Computed values

* Rb4P21I (#63): r2SCAN+rVV10 volume 27 Å³ per atom; vs experimental value: volume 27.29 Å³/atom (diffraction)
* KCd2Cl5 (Cmcm): r2SCAN+rVV10 nearest neighbours (Cd–Cl) 2.56 Å, nearest neighbours (K–Cl) 3.16 Å
* TiCrC2 (#194): r²SCAN largest spin moment within a sphere 0.62 μB
* ordered Ta0.5Nb0.5W (#123): r²SCAN states at Fermi level with spin-orbit coupling 0.71 per eV per atom, cohesive energy with spin-orbit coupling 7.33 eV/atom